Computed values

rhombohedral Co₃Te₄ [R3̄m, no. 166], neutral interstitial cobalt, 28 atoms/cell
functional: r2SCAN+rVV10
density of states within about 0.4 eV of the Fermi energy: 0.603 states/eV per atom
spin polarization near the Fermi level: -20.41 %
cell spin magnetic moment: 11.34 Bohr magnetons
highest spin magnetic moment among all atomic sites: 1.702 Bohr magnetons

cubic Zn₄NbTi [F4̄3m, no. 216], copper on the zinc site, 1 of 16 replaced
functional: optB88-vdW
remark: doubtful: a missing or small moment may come from starting with too little spin, or none
density of states within about 0.4 eV of the Fermi energy: 1.021 states/eV per atom
cell spin magnetic moment: 0.004 Bohr magnetons
highest spin magnetic moment among all atomic sites: 0.004 Bohr magnetons

Hg2As3Br [C2/c]
functional: HSE06 hybrid DFT
calculated energy gap: 1.5 eV

triclinic AlCa₂GeAs [P1̄, no. 2], phosphorus on the arsenic site, 1 of 6 replaced
functional: GW (G₀W₀@HSE06)
calculated largest spacing between adjacent energy levels near the Fermi level: 0.503 eV
calculated energy gap between occupied and unoccupied states: 0.503 eV

CdGa2O4 [P-42m], neutral O vacancy, 28-atom cell
functional: HSE06 hybrid DFT
calculated largest spacing between adjacent energy levels near the Fermi level: 2.956 eV
calculated energy gap between occupied and unoccupied states: 2.956 eV
lab value: undoped CdGa2O4 (Fd-3m): band gap 3.5 eV (powder, diffuse reflectance)

tetragonal SnCu₂Au₂ [P4/mbm, no. 127], (100) facet, 6.9 Å slab
functional: PET-OMat-S (machine-learned potential)
E_surf: 0.8 J m-2

CmCl3 [P63/m], (0001) surface, 6.2 Å film
functional: HSE06 hybrid DFT
remark: doubtful: it includes the strain energy of another functional's geometry
E_surf: 0.4 J m-2

NbMoSi [Pnma], (001) surface, 12.0 Å film
functional: r2SCAN meta-GGA
work function: 4.5 eV

Co2AsTe2 [P63/mmc], sheet, 3 layers
functional: vdW-DF3-opt2
density of states within about 0.2 eV of the Fermi energy: 0.541 states/eV per atom

tetragonal Sr₂OTe [P4/nmm, no. 129], bismuth on the tellurium site, 1 of 8 replaced
functional: EV93
remark: doubtful: differences from other cells or methods may come from unequal k-meshes, smearings or other settings
highest spin magnetic moment among all atomic sites: 0.322 Bohr magnetons

monoclinic RhInF₆ [C2/m, no. 12], two-dimensional crystal, 1-layer-thick film
functional: SCAN
calculated min. direct gap: 2.391 eV

rhombohedral Al₅Cu₂ [R3̄m, no. 166]
functional: r2SCAN meta-GGA
unit-cell parameter a: 2.786 Å
unit-cell parameter c: 45.20 Å